First-principles data

rhombohedral BiCuSn [R3̄m, rhombohedral], at 6 GPa by HSE06 hybrid DFT → calculated Eg 0.0 eV
orthorhombic Ag₂GeSTe₂ [Cmc2₁, orthorhombic] by DFT-LDA → calculated Eg 0.0 eV
triclinic As₂Se₄SnTe [P1, triclinic] by evGW0@r²SCAN → calculated Eg 1.6 eV
monoclinic ordered Ta₀.₂₅Nb₀.₇₅AsSe [C2, monoclinic], at 10 GPa by HSE06 hybrid DFT → calculated Eg 0.0 eV
trigonal Mo₂S₄SnTe₂ [P3m1, trigonal] by r2SCAN meta-GGA → calculated Eg 0.0 eV
Sr3PbSn2O9 [P-3m1], on the lattice of Ba3PbSn2O9 by M06-SX → calculated Eg 2.1 eV
hexagonal Mo₃Ni₂O₈ [P6₃mc, hexagonal], +1% biaxial strain in the (0001) plane by DFT (PBEsol) (remark: doubtful: this method may have relaxed the cell to another structure than the given one) → calculated Eg 0.0 eV [lab value: unstrained Mo3Ni2O8 (polar hexagonal A2Mo3O8 (kamiokite type), P63mc): band gap = 1.7 eV (single crystal, optical transmittance)]
monoclinic N₂PbSiSn₄ [P2/m, monoclinic] by DFT (PBEsol) → calculated Eg 0.0 eV